Simulation summary

Task: estimate the r2SCAN result for β-BaHfP2O8 ((0001) in-plane biaxial strain of -1.5%).
Answer: volume 15 Å³ per atom

Q: What does HISS+SOC give for TaP in I41md?
A: The volume is 15 Å³ per atom.

Task: estimate the LDA result for hexagonal Ti2Sn in P6_3/mmc, No. 194.
Answer: volume 17 Å³ per atom
In experiments on it, the volume is 17.81 Å³/atom (diffraction).

Q: What does PBEsol give for cubic TiIrZnAl in F-43m, No. 216?
A: The volume is 14 Å³ per atom.

Q: What does HSE06 give for tetragonal BeGaAlSe4 in I-4, No. 82 ((001) in-plane biaxial strain of +1.6%)?
A: The volume is 23 Å³ per atom.

Task: estimate the PBEsol result for HfV2O7 in Pa-3.
Answer: volume 17 Å³ per atom
When it is measured, the volume is 16.77 Å³/atom (diffraction).

Task: estimate the LDA result for tetragonal BaHfN2 in P4/nmm, No. 129.
Answer: volume 17 Å³ per atom

Q: What does PBEsol give for trigonal BaVBiO6 in P312, No. 149?
A: The volume is 15 Å³ per atom.

Task: estimate the MS-B86bl result for indium monotelluride-II.
Answer: volume 30 Å³ per atom
In the lab, InTe (Fm-3m) shows a volume of 29.22 Å³/atom (diffraction).

Q: What does HSE06 give for tetragonal lead(IV) sulfide (PbS2) in I4/mcm, No. 140?
A: The volume is 24 Å³ per atom.

Q: What does GFN1-xTB (tight binding) give for tetragonal ordered Sn0.125Si0.875 in P-4m2, No. 115 ((001) in-plane biaxial strain of +0.5%)?
A: The volume is 23 Å³ per atom.

Task: estimate the r2SCAN result for cubic RbTcF6 in Fm-3m, No. 225.
Answer: volume 26 Å³ per atom

Task: estimate the HSE06 result for cubic Ta2WRu in Fm-3m, No. 225.
Answer: volume 16 Å³ per atom

Task: estimate the HSE06 result for SrAg2PbCl6 in R-3 (-1.5% uniaxial strain along [1-100]).
Answer: volume 30 Å³ per atom

Task: estimate the GFN1-xTB (tight binding) result for orthorhombic ordered Sn0.25Si0.75 in Pmmn, No. 59 ((010) in-plane biaxial strain of -0.75%).
Answer: volume 24 Å³ per atom

Q: What does PBEsol give for trigonal Cd3SSe2 in P31m, No. 157?
A: The volume is 27 Å³ per atom.